Computed values

## wurtzite AlN
PW91 results
cell volume per atom: 11 Å^3/atom
measured: volume 10.43 Å³/atom (diffraction)

## Al5BN6 (R3, no. 146), -0.5% biaxial strain in the (0001) plane
PET-OMAD-S (machine-learned potential) results
cell volume per atom: 10 Å^3/atom

## D022 VAl3 (I4/mmm)
PET-MAD-S 1.6 (machine-learned potential) results
cell volume per atom: 14 Å^3/atom

## VWGe2Si2 (P4/mmm, no. 123)
r2SCAN results
cell volume per atom: 14 Å^3/atom

## IrAuGe2 (Pmn21)
SCAN results
cell volume per atom: 16 Å^3/atom

## hcp Ru (P63/mmc, no. 194), at 10 GPa
PBEsol results
cell volume per atom: 13 Å^3/atom
measured: Ru (P63/mmc) at ambient pressure: volume 13.57 Å³/atom (diffraction)

## In2SbAs (P-4m2, no. 115), P-4m2 order with 33% unlike pairs
PBE results
cell volume per atom: 33 Å^3/atom

## BiSb3Sn4O14 (R-3m, no. 166)
PBE results
cell volume per atom: 14 Å^3/atom